First-principles data

AlAg [P4/nmm] by DFT-PBEsol → density 6.892 g/cm^3, mean NN distance 2.784 Å, cell parameter a 2.859 Å, c-axis lattice parameter 7.949 Å, average distance from the Al site to its 12 nearest neighbors 2.825 Å
NSc3Y [Pm-3m] by DFT-PBEsol → density of states within about 0.2 eV of the Fermi energy 1.592 states/eV per atom, isotropic shear modulus μ (Hill approximation) 24.09 GPa, Hill-averaged Young's modulus 65.86 GPa, C11 98.03 GPa, C12 74.95 GPa, C44 39.23 GPa
cubic perovskite caesium cadmium bromide [Pm-3m] by DFT-PBE → computed band gap 0.78 eV; vs expt.: CsCdBr3 (P63/mmc): optical gap 4.1 eV (experimental value quoted from earlier work)
β-strontium carbodiimide by DFT (LDA) → harmonic average of the effective mass of holes over crystal directions 0.830 m₀
Br3CsHg [Pm-3m] by PET-OMat-S (machine-learned potential) → mean atomic volume 36.8 A^3/atom; vs expt.: volume 38.42 Å³/atom (diffraction)
tetragonal zirconium(II) hydride, 16 GPa by DFT (LDA) → mean atomic volume 8.0 A^3/atom; vs expt.: ZrH2 (I4/mmm) at ambient pressure: volume 9.25 Å³/atom (diffraction)
Al2RhTi [P-6m2] by DFT-PBEsol → density of states within about 0.2 eV of the Fermi energy 0.813 states/eV per atom, mean Fermi speed 3.347 10⁵ m/s, isotropic shear modulus μ (Hill approximation) 75.61 GPa, Hill-averaged Young's modulus 191.8 GPa, C11 205.3 GPa, C12 80.09 GPa
In3Lu [Pm-3m] by AM05 (remark: doubtful) → mean Fermi speed 7.330 10⁵ m/s
cadmium(II) chloride [R-3m], [11-20] axis strained by +2.4%, remaining dimensions unchanged by PET-MAD-S 1.6+D3(BJ) (machine-learned potential) → energy difference ΔE with respect to the unstrained lattice 2.509 meV per atom, tension-positive uniaxial stress 1.318 GPa
GaLaRu [P4/nmm] by DFT-PBEsol → mean atomic volume 22.1 A^3/atom
AlGa2 [Fm-3m] by DFT-r2SCAN → mean atomic volume 19.3 A^3/atom
rock-salt strontium sulphide, (001) biaxial strain, ε = -0.75% by SevenNet-0 (machine-learned potential) → mean atomic volume 27.6 A^3/atom; vs expt.: unstrained SrS (Fm-3m): volume 27.27 Å³/atom (diffraction)
CNNbV [Pmm2] by DFT-PBEsol (remark: without LO-TO splitting) → top zone-centre optical mode 635 cm⁻¹
AlSb [F-43m], at 0.5 GPa by PBE0 → computed band gap 2.53 eV; vs expt.: AlSb (zincblende, F-43m) at ambient pressure: band gap 1.6 eV (0 K)
C2SiTi [P-4m2] by DFT-PBEsol → C13 138.2 GPa, C33 300.3 GPa, C44 47.24 GPa, Voigt-Reuss-Hill Poisson ratio ν_VRH 0.363, polycrystalline longitudinal sound velocity 8.627 km s⁻¹, vt (polycrystal) 4.006 km s⁻¹
iridium dioxide [P42/mnm], (001) biaxial strain, ε = +1.2% by DFT-PBEsol → density of states within about 0.2 eV of the Fermi energy 0.488 states/eV per atom, isotropically averaged Drude plasma energy 3.884 eV, in-plane Drude plasma frequency 4.203 eV, ωp ∥ c 3.152 eV, direction-averaged resistivity scaling figure of merit (ρ0λ) 12.00 10⁻¹⁶ Ω m², ρλ perpendicular to the c-axis 10.69 10⁻¹⁶ Ω m²